Calculated properties

KPd<sub>2</sub>O<sub>3</sub> [#166], neutral point defect v<sub>O</sub>, 24-atom cell, chemical potentials of the pure elements by r2SCAN → formation energy E<sub>f</sub> 2.4 eV
SnSi<sub>2</sub>Ge<sub>3</sub> [#156], point defect Fe<sub>Sn</sub>, 1-in-4 replacement by PBEsol → substitution energy E<sub>sub</sub> 1.2 eV
TaNb<sub>2</sub>N<sub>3</sub> [#155], neutral point defect v<sub>Nb</sub>, -1% biaxial (0001) strain, 24-atom supercell, elemental reference states by PBEsol → formation energy E<sub>f</sub> 3.9 eV
diamond-cubic Ge(111) surface, 10.0 Å slab, dangling bonds saturated with H by PBE → surface energy γ relative to the bulk crystal and gas-phase H<sub>2</sub> 0.294 J m-2
C54 TiSi2 [Fddd], (001) surface, 4.2 Å film by PBEsol → E<sub>vac</sub> − E<sub>F</sub> 4.1 eV; vs measured: TiSi2 (Fddd): work function 3.95 eV
GeSiO<sub>4</sub>(010) surface [#65], 9.2-Å-thick slab by PBE+D3(BJ) → calculated smallest direct gap 1.962 eV
Au<sub>3</sub>In<sub>2</sub>Ga<sub>4</sub> [#164] by MACE-MPA-0 (machine-learned potential) → K<sub>0</sub> 61 GPa
SnC [#186], neutral point defect v<sub>Sn</sub> (site 4 of 4), simulation box of 48 atoms by PBE+D3 (remark: doubtful: the moment doesn't fit the electron count, so bands are partly filled on this k-mesh) → total magnetization of the cell 2.773 μB, maximum local spin moment 0.235 μB
YNbO<sub>4</sub> [#4], neutral point defect v<sub>O</sub> (next to 2 Nb, 3 O and 2 Y), simulation box of 24 atoms by PBEsol → calculated widest DOS gap near the Fermi level E<sub>F</sub> 2.270 eV, calculated E<sub>gap</sub> (HOMO-LUMO) 0.110 eV; vs measured: undoped YNbO4 (C2/c): band gap 4.1 eV (powder, absorption edge and luminescence excitation)
PtNiSi2 [Pmc21] by LDA → N(E) within ~0.2 eV of E<sub>F</sub> 0.231 states/eV per atom
6H-ZnS(10-10) surface [#186], 7.5-Å-thick slab by HSE06@PBE → calculated smallest direct gap 2.197 eV; vs measured: bulk ZnS (6H, P63mc): band gap 3.84 eV
Cu<sub>3</sub>Al(010) surface [#11], 8.1-Å-thick slab by PBEsol (remark: doubtful) → N(E) within ~0.2 eV of E<sub>F</sub> 0.322 states/eV per atom
Ag3In, (10-10) film, about 8 Å thick, with Sb for the outermost In by PBEsol → E<sub>vac</sub> − E<sub>F</sub> 4.6 eV
SnGe<sub>2</sub>Se<sub>3</sub> [#8] by PBEsol → mean atomic volume 23 Å3/atom
w-BN [P63mc], Zn substituting for B, 1 in 24 by PBEsol → length of lattice vector a 2.571 Å, c-axis lattice parameter 4.250 Å, mean distance between the dopant and its 4 nearest neighbours 1.833 Å, change in average atomic volume 3.327 %
HfGeO4 [Cmmm], (100) surface, 9.8 Å film by optB88-vdW (remark: doubtful: it includes the strain energy of another functional's geometry) → surface energy per unit area 1.2 J m-2